With r²SCAN, we obtain for the Ag-In compound Ag$_3$In [P6$_3$/mmc] a calculated density of 9.928 g/cm³, a mean nearest-neighbour distance of 2.941 Å, a lattice parameter along the a axis of 5.934 Å, a unit-cell parameter c of 4.809 Å and a mean distance between the silver site and the 12 closest atoms of 2.958 Å.
Calculations on orthorhombic CsZn2 intermetallic [Imma] (using the CsHg2 cell parameters) with r²SCAN yield a density of states N(E) averaged over approximately E$_F$ ± 0.2 eV of 0.542 states/eV per atom.
Calculations on BaTiO3 [R-3] with HSE yield a cell volume per atom of 14.3 Å³ per atom. As measured, BaTiO3 (R3m) has a volume of 12.84 Å³/atom (diffraction).
With HSE06+BSE, we obtain for lutetium cobalt hydride (LuCoH$_6$) [R$\bar{3}$m] (with the lattice vectors of LaCoH$_6$) (remark: doubtful) a binding energy E$_{bind}$ of the lowest momentum-direct exciton of 0.634 eV.
Calculations on the Ta-Ru compound TaRu$_5$ [P$\bar{6}$2m] with r²SCAN yield a lowest zone-center optical phonon frequency (negative if imaginary) of 131.9 1/cm.
With MS1, we obtain for cadmium indium tin oxide (CdIn$_2$SnO$_6$) [R3] a directional harmonic mean hole mass ⟨1/m$_h$*⟩⁻¹ of 1.877 mₑ.
Calculations on InGaPBi [Cc] with GGA-PBEsol yield an E$_f$ of -0.08 eV atom⁻¹.
Calculations on BeZn4Te5 [R3m] with PET-OMAD-S (machine-learned potential) yield a VRH shear modulus G of 24.60 GPa, a VRH Young's modulus of 63.47 GPa, an elastic stiffness coefficient c$_{11}$ of 87.79 GPa, an elastic stiffness coefficient c$_{12}$ of 33.20 GPa, an elastic stiffness coefficient c$_{13}$ of 28.69 GPa and an elastic stiffness coefficient c$_{33}$ of 97.27 GPa.
Calculations on delafossite-type copper tantalum nitride (with the lattice vectors of NaTaN$_2$) with rSCAN (remark: doubtful) yield a CBM effective mass of 0.84 mₑ.
With MACE-MPA-0 (machine-learned potential), we obtain for BaSrCa2As2O [I4mm] (remark: without LO-TO splitting) a highest Γ-point phonon frequency of 331 1/cm.
Calculations on yttrium iron gallium carbide (YFe$_2$Ga$_2$C) [P4/mmm] (biaxially strained by +3% in the (001) plane, cell otherwise fixed) with WC yield a calculated bandgap energy of 0.00 eV.
With HSE, we obtain for silver cadmium indium sulfide (AgCd$_2$InS$_4$) [I$\bar{4}$2m] (-4.5% equibiaxial strain in (001)) a calculated bandgap energy of 1.72 eV.
With r²SCAN, we obtain for CsCl-type RhMn a net magnetization of 2.07 Bohr magnetons per atom.
Calculations on ScAl3C3 [P63/mmc] with r2SCAN0 yield a calculated bandgap energy of 1.59 eV.
Calculations on LiCdP [P63mc] with optPBE-vdW yield an E$_f$ of -0.43 eV atom⁻¹.
Calculations on Ga$_2$AlSbAs$_2$ [C222] with HISS yield a density of states N(E) averaged over approximately E$_F$ ± 0.4 eV of 0.276 states/eV per atom.